Crystal & Space group & System & Functional & Remark & Calculated band gap [eV] & experimental value \\
\hline
PbZnSe2 & R3m & at 4.5 GPa & HSE06@PBE & - & 0.58 & - \\
CdCl2 & Pnnm & - & HSE06@PBE & - & 4.03 & CdCl2 (R-3m): band gap = 6.4 eV (single crystal, near-normal-incidence reflectance) \\
F2 I1 Na1 O2 & Cmcm, #63 & under biaxial strain of +2.4% in the (010) plane & HSE06@PBE & - & 5.87 & - \\
Se2 V1 & P$\bar{3}$m1, #164 & - & HSEsol & - & 0.00 & - \\
Fe3 Ni1 P4 & Pm, #6 & - & revTPSS & - & 0.00 & - \\
CuPt-ordered GaP$_{0.5}$As$_{0.5}$ & - & - & DFT-PBE & - & 1.02 & GaP0.5As0.5 (alloy, F-43m): band gap = 2.0 eV (300 K) \\
MgGeN2 & R3m & - & DFT-PBE & - & 0.28 & MgGeN2 (Pna21): band gap = 4.28 eV (film, optical transmittance) \\
Ca3 I8 Sn1 & P3m1, #156 & +1% (0001) biaxial strain, out-of-plane dimension fixed & GLLB-SC & - & 3.38 & - \\
Mo1 Ti1 V4 & F$\bar{4}$3m, #216 & uniaxial strain ∥ [001]: -1.6% & DFT-PBEsol & - & 0.00 & - \\
CuPt-ordered InGaSb2 & R3m & -1.5% biaxial strain in the (0001) plane & hybrid DFT (HSE06) & - & 0.00 & unstrained Ga0.5In0.5Sb (alloy, F-43m): band gap = 0.43 eV \\
In1 Li1 O2 & I4$_{1}$/amd, #141 & at a pressure of 20 GPa & HSE06@PBE & - & 3.90 & In1 Li1 O2 (I41/amd): optical gap = 4.0 eV (from a Tauc plot, at an unstated temperature, by diffuse reflectance, on a powder) \\
Cu2 O1 Se1 & R$\bar{3}$m, #166 & - & DFT (r2SCAN) & - & 0.00 & - \\
FeSi-type CoSi & - & -3% (001) biaxial strain, out-of-plane dimension fixed & PBEsol0 & doubtful: the step to a band edge, which was taken from another method's bands, may not hold here & 0.87 & - \\
O2 Ti1 & P3$_{2}$21, #154 & - & revPBE & - & 3.41 & O2 Ti1 (phase not stated): band gap = 3.22 eV \\
Y2In2AlN5 & Imm2 & at 9 GPa & HSE06@PBE & - & 2.68 & - \\
Al2 Ga1 In1 N4 & P1, #1 & - & PBE0@PBE & - & 3.58 & - \\
C9 Ge1 Sn6 & R3m, #160 & - & RPBE & - & 0.00 & - \\
Ag3 Cu2 Ga1 Ni2 & Pmmm, #47 & - & DFT (r2SCAN) & - & 0.00 & - \\
Cl4 Zr1 & P2/c, #13 & under biaxial strain of +0.75% in the (010) plane & revTPSS & - & 3.72 & - \\
B2 Fe5 Si1 & I4/mcm, #140 & uniaxial strain ∥ [001]: -0.75% & AM05 & - & 0.00 & unstrained B2 Fe5 Si1 (I4/mcm): band gap = 0 eV (metallic, no gap) \\
HfSSe & P63mc & - & LDA+SOC & - & 0.00 & - \\
ordered GaSe$_{0.5}$S$_{0.5}$ & R3m, #160 & - & PBE+D3 & - & 1.08 & - \\
MgSnGe2N4 & Cm & at 20 GPa & DFT (r2SCAN) & - & 1.22 & - \\
In2 N1 Sb1 & R3m, #160 & - & DFT (LDA) & - & 0.00 & - \\